DFT results

Calculations on Ti2VSnB4 (#187) with r2SCAN meta-GGA yield a magnetic moment per atom of 0.0 μB per atom. With r2SCAN+rVV10, we obtain for KMg4BiSb2 (#166) a magnetic moment per atom of 0.0 μB per atom. With r2SCAN+U, we obtain for NaLaCrRuO6 (#4) a magnetic moment per atom of 0.0 μB per atom. With r2SCAN meta-GGA, we obtain for CeAlGe (#109) (remark: the magnetic order is undecided) a magnetic moment per atom of 0.3 μB per atom. In experiments on it, the saturation moment per atom is 0.2667 μB (in a saturating field, along a, 1.8 K, vibrating-sample magnetometry at 140 kOe). Calculations on LiTlCl2 (I4/mcm) with r2SCANh yield a magnetic moment per atom of 0.0 μB per atom. With r2SCAN meta-GGA, we obtain for La2CdAl3 (#51) a magnetic moment per atom of 0.0 μB per atom. Calculations on SrCu2Si2 (#139) with r2SCAN meta-GGA yield a magnetic moment per atom of 0.0 μB per atom. Calculations on LiMnVI6 (#149) with r2SCAN+U+rVV10 (remark: the magnetic order is undecided) yield a magnetic moment per atom of 0.8 μB per atom. With r2SCAN+U+rVV10, we obtain for Mn4F11 (#1) (remark: the magnetic order is undecided) a magnetic moment per atom of 0.0 μB per atom. With r2SCAN meta-GGA, we obtain for CrSbO3 (#62) a magnetic moment per atom of 0.0 μB per atom. Calculations on Gd2Pd2Pt5 (#5) with r2SCAN meta-GGA yield a magnetic moment per atom of 1.6 μB per atom. With r2SCAN meta-GGA, we obtain for MnCoRhGa (F-43m) a magnetic moment per atom of 0.0 μB per atom. Experiment gives MnCoRhGa (alloy, Fm-3m) a saturation moment per atom of 0.8475 μB (5 K, SQUID magnetometry). Calculations on LiAg2I3 (#67) with r2SCAN+rVV10 yield a magnetic moment per atom of 0.0 μB per atom. With r2SCAN+D4, we obtain for LaMoN3 (#36) a magnetic moment per atom of 0.0 μB per atom. With r2SCANh, we obtain for Sr4CdO5 (I4/m) a magnetic moment per atom of 0.0 μB per atom. With r2SCAN meta-GGA, we obtain for InNbO3 (#160) a magnetic moment per atom of 0.0 μB per atom.